revPBE+D3(BJ) predicts that alpha-GaN has a lowest ω$_{opt}$(Γ) (< 0 if imaginary) of 169.1 cm-1.
LDA predicts that tetragonal PtCdSb$_{3}$ (space group I4mm) has an average DOS within approximately ±0.2 eV of the Fermi level of 0.509 states/eV per atom.
PET-OMAD-S (machine-learned potential) gives cubic AlAg (space group Pm$\bar{3}$m) a mean atomic volume of 16.1 Å^3/atom. Experimentally, AlAg (R-3m) has a volume of 17.18 Å³/atom (diffraction).
PBEsol gives Ga2PAs (space group Pmn21) (+2.4% uniaxial strain along [010]) a calculated band gap of 0.88 eV. In the lab, unstrained GaP0.5As0.5 (alloy, F-43m) shows a band gap of 2.05 eV.
PBEsol predicts that orthorhombic GeSiCSn (space group Pmm2) has an average DOS within approximately ±0.2 eV of the Fermi level of 0.297 states/eV per atom and a ⟨v$_{F}$⟩ of 8.051 10⁵ m/s.
PET-OMat-S (machine-learned potential) gives monoclinic Zr$_{6}$CN$_{5}$ (space group P2/m) (remark: without LO-TO splitting) a highest optical phonon frequency at Γ of 578 cm-1.
r²SCAN+D3(BJ) predicts that Ga2AlPAs2 (space group I-4m2) (-3.6% biaxial strain in the (100) plane, other dimensions held) has an effective mass of electrons of 0.34 m0.
PBEsol gives K2PtCl4 (space group P4/mmm, tetragonal) a ΔH$_{f}$ of -1.38 eV per atom. Experiment gives K2PtCl4 (P4/mmm) a formation enthalpy of -254.7 kcal/mol (298 K).